DFT results

We ran r2SCAN meta-GGA on GdAg3In2 intermetallic (No. 160) and found that its mass per unit volume is 9.07 g/cm³, its decomposition energy (negative if stable) is 126 meV/atom, its E_coh per atom is 3.08 eV atom⁻¹ and its electronic DOS g(EF) is 0.55 per eV per atom.
We ran r2SCAN meta-GGA on LiCrHfSe4 (P2/m) and found that its mass per unit volume is 5.92 g/cm³, its decomposition energy (negative if stable) is 5 meV/atom and its E_coh per atom is 4.38 eV atom⁻¹.
When Tm2NiSiO6 (No. 14) is calculated with DFT (PBE), the shear modulus G is 92 GPa and the elastic modulus (E) is 238 GPa.
When Na2CaH4 (Cmmm) is calculated with r2SCAN meta-GGA, the cell volume per atom is 14.5 Å^3/atom.
We ran HSE06 with spin-orbit coupling on InAlP2 (indium aluminum phosphide) (No. 33) and found that its offset of the smallest direct gap above the band gap from the HSE06 hybrid functional with spin-orbit interaction is 0.02 eV.
We ran r2SCAN meta-GGA on Tl4MnS3 (thallium manganese sulfide) (No. 156) and found that its enthalpy of formation is -0.58 eV atom⁻¹.
Experiment gives Ni2SiO4 (Pnma) an ordered moment of 2.08 μB (for Ni, the larger of two sites' moments, at 2 K, by neutron diffraction, on a powder). When Ni2SiO4 (Fd-3m) is calculated with r2SCAN meta-GGA, the largest atom-resolved magnetic moment is 1.65 μ_B, the magnetisation μ0M is 0.00 T and the energy of the lowest non-ferromagnetic order relative to the ferromagnetic state is -4 meV per magnetic atom.
When RbBaAlF6 (rubidium barium aluminum fluoride) (No. 216) is calculated with r2SCAN meta-GGA, the total magnetic moment per atom is 0.00 μB per atom.
When SrFeSi (P4/nmm) is calculated with r2SCAN meta-GGA, the mass per unit volume is 3.94 g/cm³, the decomposition energy (negative if stable) is 114 meV/atom, the E_coh per atom is 3.97 eV atom⁻¹ and the electronic DOS g(EF) is 0.48 per eV per atom.
We ran r2SCAN meta-GGA on caesium orthovanadate (No. 217) and found that its calculated lowest direct bandgap is 4.47 eV.
We ran crystal optics for second-harmonic generation (r²SCAN+rVV10's bands, shifted to HSE06's gap) on BiAlO3 (bismuth aluminum oxide) (No. 8) (wavelength: 1064) and found that its double refraction for 1064 nm light is 0.260 and its shortest phase-matching SHG output wavelength is 402 nm.
When KSnF5 (potassium tin fluoride) (No. 63) is calculated with DFT (PBE), the mass per unit volume is 3.15 g/cm³ and the E_coh per atom is 4.00 eV atom⁻¹.
When Rb2AgBiCl6 (I4/m) is calculated with r²SCAN+rVV10, the total magnetic moment per atom is 0.00 μB per atom.
We ran DFT (PBE) on AlHfTaO6 (Fdd2) and found that its enthalpy of formation is -3.06 eV atom⁻¹.
We ran HSE06 hybrid DFT on NaZrAsS (R3m) and found that its enthalpy of formation is -1.28 eV atom⁻¹.
When BiMnO3 (perovskite) is measured, the density is 8.43 g/cm³ (from unit-cell volume). When BiMnO3 (C2/c) is calculated with DFT (PBE), the mass per unit volume is 8.29 g/cm³, the E_coh per atom is 4.56 eV atom⁻¹ and the electronic DOS g(EF) is 0.13 per eV per atom.
When Fe2P-type MnFeP is calculated with DFT (PBE), the cell volume per atom is 11.5 Å^3/atom.
When MgI2 (I-42d) is calculated with HSE06 hybrid DFT, the calculated Eg is 4.65 eV.
When CsInSn2Te6 (P-31m) is calculated with HSE06 hybrid DFT, the calculated Eg is 0.44 eV.
When Sc2(SO4)3 (R-3) is measured, the density is 2.579 g/cm³. When scandium sulphate (No. 155) is calculated with DFT (PBE), the mass per unit volume is 2.40 g/cm³, the decomposition energy (negative if stable) is 42 meV/atom and the E_coh per atom is 5.25 eV atom⁻¹.
We ran DFT (PBE) on Ba2OTe2 (No. 71) and found that its total magnetic moment per atom is 0.00 μB per atom.
We ran HSE06 hybrid DFT on CaVHO2 (No. 140) and found that its cell volume per atom is 10.6 Å^3/atom.
When MnCO3·H2O (P21/c) is calculated with r²SCAN+U+rVV10, the enthalpy of formation is -1.54 eV atom⁻¹.
When KCu3Te3 (potassium copper telluride) (No. 12) is calculated with r²SCAN+rVV10, the cell volume per atom is 26.3 Å^3/atom.
As measured, Co3C (Pnma) has a formation enthalpy of 3.95 kcal/mol (298 K). When cementite-type tricobalt carbide is calculated with r2SCAN meta-GGA, the enthalpy of formation is 0.23 eV atom⁻¹.
We ran r2SCAN meta-GGA on UZr3N4 (uranium zirconium nitride) (No. 166) and found that its mass per unit volume is 9.30 g/cm³, its decomposition energy (negative if stable) is -3 meV/atom, its E_coh per atom is 7.08 eV atom⁻¹ and its electronic DOS g(EF) is 0.41 per eV per atom.
We ran r²SCAN+rVV10 on Mg2H2O (No. 164) (orbitals: H Mg O) and found that its calculated ΔE (lowest direct gap − fundamental gap, free-standing 1L) is 0.05 eV, its single-layer E_vac − E_VBM (E_vac − EF for a metal) is 7.30 eV, its vacuum-level shift from one side of a freestanding layer to the other is 0.00 eV, its calculated Eg(monolayer) − Eg(bulk) is 0.69 eV and its net magnetic moment per unit area of a freestanding monolayer is 0 μB per nm².
When LuMoO4(OH) (No. 15) is calculated with DD-r²SCANH with spin-orbit coupling, the offset of the lowest direct gap above the band gap computed with DD-r²SCANH is 0.00 eV.
When CaLa3Bi2 intermetallic (No. 71) is calculated with r2SCAN meta-GGA, the mass per unit volume is 7.03 g/cm³, the decomposition energy (negative if stable) is 73 meV/atom, the E_coh per atom is 3.92 eV atom⁻¹ and the electronic DOS g(EF) is 0.95 per eV per atom.
When Na4Ti11O24 (sodium titanium oxide) (No. 38) is calculated with r²SCAN+rVV10, the total magnetic moment per atom is 0.00 μB per atom.
When Rb2Ca2O3(O2)5 (No. 6) is calculated with r2SCAN meta-GGA, the calculated lowest direct bandgap is 0.62 eV.
When Ca2TiReO6 (calcium titanium rhenium oxide) (No. 12) is calculated with r2SCAN meta-GGA, the largest atom-resolved magnetic moment is 1.25 μ_B, the magnetisation μ0M is 0.00 T and the energy of the lowest non-ferromagnetic order relative to the ferromagnetic state is -115 meV per magnetic atom.